Simulation summary

When KLi2Sb (Pmmn) is calculated with GW (G0W0@r2SCAN), the calculated direct gap Eg,dir is 1.917 eV.

We ran HSE on the (001) surface of AuBiAs (P213) (6.6 Å film) and found that its calculated direct gap Eg,dir is 0.384 eV.

When MgTl2Cl4 (C2/m) is calculated with WC, the calculated direct gap Eg,dir is 3.652 eV.

We ran PBEsol+D3 on a (100) slab of BaMgBiF (P4/nmm) (d_slab = 9.3 Å) and found that its calculated direct gap Eg,dir is 1.035 eV. When bulk BaMgBiF (LaOAgS-type (1111) tetragonal, P4/nmm) is measured, the band gap is 0.9 eV (powder, diffuse reflectance).

When a (100) slab of ordered Mg0.2Zn0.8Se (I-4) (d_slab = 4.5 Å) is calculated with LDA, the calculated direct gap Eg,dir is 2.217 eV.

We ran HSE on an ultrathin sheet of Pt3NiO8 (R-3m) (2L) and found that its calculated direct gap Eg,dir is 2.107 eV and its mh* (harmonic average over directions) is 2.509 m₀.

We ran r2SCAN+D3(BJ) on K5LiSb2 (R-3m) and found that its calculated direct gap Eg,dir is 1.282 eV.

We ran HISS on a (11-20) slab of ordered Hg0.6Zn0.4Te (R3m) (d_slab = 4.5 Å) and found that its calculated direct gap Eg,dir is 2.613 eV.

We ran HSE on a (010) slab of Sr3Cu2O5 (Immm) (d_slab = 7.8 Å) and found that its calculated direct gap Eg,dir is 0.886 eV.

We ran r²SCAN on a (100) slab of Mg2ZnS2Se (Cmc2_1) (d_slab = 6.0 Å) and found that its calculated direct gap Eg,dir is 3.355 eV.

We ran HISS on a (100) slab of RaBe2P2 (I4/mmm) (d_slab = 9.4 Å) and found that its calculated direct gap Eg,dir is 0.903 eV.

When In2AlAs3 (P6_3mc) is calculated with HSE, the calculated direct gap Eg,dir is 0.983 eV.